{"compound": "orthorhombic BaCuF4", "space_group": "Cmc21", "experiment": "volume 14.46 Å³/atom (diffraction)", "method": "r²SCAN", "cell volume per atom [Å^3/atom]": 14.4}
{"compound": "Hf(S1−xTex)2 (x = 0.2595)", "space_group": "P-3m1", "system": "statistically disordered mixed crystal", "method": "r2SCAN+rVV10", "cell volume per atom [Å^3/atom]": 25.3}